r2SCAN run on Pd6ZnTa (P-6m2) finished: formation energy from the elements = -0.43 eV atom⁻¹
SevenNet-l3i5+D3(BJ) (machine-learned potential) run on LiBiBaSSe2 (Cmcm) finished: formation energy from the elements = -1.29 eV atom⁻¹
rev-vdW-DF2 run on Po2As2Se (R-3m) finished: formation energy from the elements = -0.02 eV atom⁻¹
r2SCAN run on Ag3Ca4Ge (R-3m), ε_[11-20] = -0.8%, uniaxial finished: c = 25.69 angstrom, density = 4.710 g/cc, average distance from each atom to its closest neighbor = 3.114 angstrom, minimum first-shell coordination distance d_min of Ge = 3.128 angstrom, maximum distance from Ge to its first-shell neighbors = 3.148 angstrom, ⟨ε_⊥⟩ = 0.214 %
PBEsol run on La8P3NS3 (R-3m), (10-10) plane strained biaxially by +2%, remaining dimensions unchanged finished: average distance from each atom to its closest neighbor = 2.811 angstrom, minimum first-shell coordination distance d_min of S = 2.945 angstrom, maximum distance from S to its first-shell neighbors = 2.999 angstrom
r2SCAN+D3(BJ) run on TiVSn2S8 (P-3m1), -1.2% biaxial strain in the (0001) plane finished: magnetization M = 0.08 μB per atom
MACE-MPA-0 (machine-learned potential) run on TiFe2Ga (Fm-3m), +1.5% biaxial strain in the (001) plane finished: total energy per atom referenced to zero strain = 4.240 meV per atom, average in-plane normal stress (+ tensile, − compressive) = 3.601 GPa
PET-OMat-S (machine-learned potential) run on Ag2RbCsBr6 (P4/mmm), 67% unlike-species pairs, P4/mmm ordering (remark: doubtful: the cells may differ in a second way, such as a distortion that only some of them made, so their differences needn't come from the stated change) finished: total-energy difference E − E(ordered I-4m2) = 6.723 meV per atom
WC run on Ta2PbBaO6 (P4/mmm), (001) plane strained biaxially by +2%, remaining dimensions unchanged finished: N(E) within ~0.2 eV of E_F = 0.363 states/eV per atom
HISS run on C10H10Br4N2Pt (C2/m), on the lattice of C10H10Cl4N2Pt finished: calculated VBM–CBM gap = 2.32 eV
SevenNet-l3i5 (machine-learned potential) run on Pt2Si (P63/mmc) finished: formation energy from the elements = -0.48 eV atom⁻¹ [lab value: Pt2Si (I4/mmm): formation enthalpy -190 kJ/mol (298.15 K, calorimetry)]
r2SCAN run on Ga2Li2SiS6 (Cc) finished: orientationally averaged effective hole mass (harmonic average) = 0.955 m_e, Voigt–Reuss–Hill shear modulus = 22.49 GPa, VRH Young's modulus = 55.66 GPa, VRH Poisson's ratio = 0.237, longitudinal wave velocity of the polycrystalline aggregate = 4.902 km/s
mBEEF run on RaAg2SiTe4 (I222) finished: electron band mass = 0.37 m_e
r2SCAN run on MgRb2Cl2Br2 (I4/mmm) finished: electron band mass = 0.38 m_e
rVV10 run on C6H9FO4 (P212121) (remark: without LO-TO splitting) finished: highest phonon wavenumber at q = 0 (without LO–TO splitting) = 3309 cm^-1
HSE06+D3(BJ) run on C10Cl8 (P21/c) finished: calculated VBM–CBM gap = 2.97 eV